When SrAgBi [P6_3mc, No. 186] is calculated with HISS, the volume is 30.0 Å³ per atom. Experiment gives SrAgBi (P63/mmc) a volume of 29.10 Å³/atom (diffraction).
We ran HSE06 on TiAuGa2 [P4/mmm, No. 123] and found that its volume is 15.9 Å³ per atom.
We ran LDA on Sc3Al2N5 [Immm, No. 71] and found that its volume is 9.8 Å³ per atom.
We ran HSE06 on Ca2AuO2Br [R-3m, No. 166] ((0001) biaxial strain, ε = -4.5%) and found that its volume is 18.8 Å³ per atom.